{"formula": "Zn4SeTe3", "sg": "Pmm2, #25", "xc": "HSE06", "electron effective mass [m_0]": 0.12}
{"formula": "V3Ag", "sg": "Cmmm, #65", "xc": "HSE06", "density of states N(E) averaged over approximately E_F ± 0.2 eV [states/eV per atom]": 0.762, "average v_F [10⁵ m/s]": 3.831, "G_VRH [GPa]": 46.91, "Hill Young's modulus E_H [GPa]": 128.7, "polycrystalline Poisson's ratio ν (Hill average)": 0.372, "polycrystalline longitudinal elastic wave velocity v_l [km/s]": 5.482}
{"formula": "Ca2BeN2", "sg": "I4/mmm", "xc": "LAK", "atomic volume [Å3/atom]": 15}
{"formula": "Ti2MoAl3", "sg": "Cmmm, #65", "xc": "PBEsol", "K_0 [GPa]": 140}
{"formula": "ZrSi4C5", "sg": "I-4, #82", "xc": "PBEsol", "atomic volume [Å3/atom]": 11}
{"formula": "Ag2HgSiOTe3", "sg": "Cm, #8", "xc": "HSEsol+SOC", "electron effective mass [m_0]": 0.16}
{"formula": "c-BAs", "case": "at 6 GPa", "xc": "PBEsol", "atomic volume [Å3/atom]": 13, "measured": "BAs (F-43m) at ambient pressure: volume 13.63 Å³/atom (diffraction)"}
{"formula": "Y3Au2In", "sg": "P4/mmm, #123", "case": "+2% biaxial strain in the (100) plane", "xc": "r2SCAN", "remark": "without LO-TO splitting", "maximum zone-center phonon frequency (no LO-TO splitting) [1/cm]": 159}